Computed values

r2SCAN meta-GGA run on filled skutterudite Fe4LaAs12 finished: volume = 17 Å^3/atom
r2SCAN meta-GGA run on monoclinic CuSr2Si (space group P21/m) finished: calculated energy gap = 0.0 eV
r2SCAN+U run on orthorhombic VTiLiO4 (space group Imma) finished: E_form = -2.8 eV/atom
r2SCAN meta-GGA run on Y2Co7B3 (space group P6/mmm) finished: largest site-resolved magnetic moment = 1.96 Bohr magnetons, saturation magnetization = 0.48 T, magnitude of the spin polarization at the Fermi level = 61 %, E(lowest non-FM order) − E(FM) = 5 meV per magnetic atom [experimental value: ordered moment = 0.5 μB (for Co, Co 6i1 site, neutron diffraction), saturation moment per atom = 0.1767 μB (polycrystal, 4.2 K, magnetisation to 9 T)]
r2SCAN meta-GGA run on trigonal AlSrIO6 (space group P312), (0001) slab (remark: may be polar) finished: surface energy = 2.4 J/m2
r2SCAN meta-GGA run on orthorhombic Ta2HfB4 (space group Immm), (001) slab finished: surface energy = 4.0 J/m2
r2SCAN meta-GGA run on TlSr2SbO6 (space group R-3) finished: volume = 14 Å^3/atom
r2SCAN+rVV10 run on tetragonal calcium hydride bromide (space group P4/nmm) finished: magnetization M = 0.0 Bohr magnetons per atom
r2SCAN meta-GGA run on tetragonal Mo2Ta (space group I4/mmm) finished: calculated energy gap = 0.0 eV
PBEsol+DMFT at 600 K with U = 6.6 eV and a fixed double counting run on cubic CoTi2 (space group Fd-3m), u: 6.6, double counting: fixed, bands: pbesol, kelvin: 600 finished: magnetic-ion share of the DMFT DOS at the gap edge where that share is smaller (0 if gapless or if a wide band sets the gap) = 0.00 %
DFT (PBEsol) run on Co2MnSn (space group Fm-3m), (210) surface finished: surface energy = 2.3 J/m2
r2SCAN meta-GGA run on tetragonal Ni7Mn (space group P4/mmm) (remark: not an altermagnet) finished: current spin polarization along the optimal direction = 0.00 %, largest altermagnetic band splitting = 0.00 eV, average altermagnetic spin splitting = 0.000 eV
r2SCAN+rVV10 run on FeNbTe3 (space group P21/m) finished: energy lowering from the trial's own spin structure to the most stable one found, whether collinear or non-collinear = 0.0 meV per magnetic atom, energy gain of noncollinear order at fixed geometry = 0.0 meV per magnetic atom, E(lowest collinear) − E(noncollinear) = 0.0 meV per magnetic atom, stabilisation energy of non-coplanar magnetic order with respect to the lowest-energy planar or collinear order = 0.0 meV per magnetic atom, energy gain of the most stable spin configuration, collinear or otherwise, over ferromagnetic alignment = 82 meV per magnetic atom, μ₀M (noncollinearity allowed) = 0.00 T
PBEsol+DMFT at 600 K with no U on the anions, paramagnetic run on tetragonal Fe8MnZn3O16 (space group P-4m2), double counting: following, bands: pbesol, kelvin: 600 finished: energy gap from paramagnetic DMFT = 2.42 eV, maximum single-axis long-lived local moment of the paramagnetic phase from DMFT = 4.70 Bohr magnetons, maximum instantaneous local moment along a single axis (DMFT) = 4.73 Bohr magnetons
r2SCAN meta-GGA run on monoclinic Hg4Ag5P8Cl5 (space group C2/m) finished: magnetization M = 0.0 Bohr magnetons per atom
AMSET (on r2SCAN's bands) run on Nd2MgZnAs2O2 (space group P-4m2) finished: electron mobility μ_n in the solar cell = 63.7 cm²/(V s), μ_p in the cell = 27.3 cm²/(V s)